Calculated properties

| compound | space group | method | volume [Å³/atom] | observed |
|---|---|---|---|---|
| hexagonal chromium dinitride (CrN₂) | P6₃/mmc | DFT (r2SCAN) | 7.8 | - |
| Mo2Zn9Ga3 | P-3m1 | r2SCAN+rVV10 | 15.6 | - |
| orthorhombic InTa₂S₄ | Imm2 | r2SCAN+rVV10 | 21.7 | - |
| tetragonal Zn₂GeSe₄ | I4̄ | DFT (r2SCAN) | 23.9 | - |
| CuPd(CN)4 | Cmcm | r2SCAN+rVV10 | 16.0 | - |
| β-SrGe(PO₄)₂ | - | DFT (r2SCAN) | 12.2 | SrGe(PO4)2 (C2/c): volume 12.17 Å³/atom (293 K, diffraction) |
| triclinic rhenium ditelluride (ReTe₂) | P1̄ | r2SCAN+rVV10 | 26.1 | - |
| cubic FePt₈Ga₇Sn₈ | F4̄3m | DFT (r2SCAN) | 19.9 | - |
| orthorhombic Zn₂TaN₃ | Cmc2₁ | r2SCAN+rVV10 | 12.4 | - |
| orthorhombic Y₂Pd₅Zn₅ | Pmmm | DFT (r2SCAN) | 17.0 | - |
| NiMn2S4 | Fd-3m | DFT (r2SCAN) | 16.9 | - |
| Bi6O8S | C2/m | hybrid DFT (HSE06) | 19.9 | - |
| monoclinic Y₅Nb₂O₁₂ | C2/m | r2SCAN+rVV10 | 13.3 | - |
| tetragonal FeCo₂ | P4/mmm | DFT (r2SCAN) | 11.2 | - |
| La3Ge5 | Fdd2 | DFT (r2SCAN) | 25.2 | - |
| Ti3O4 | I4/mmm | DFT (r2SCAN) | 9.9 | - |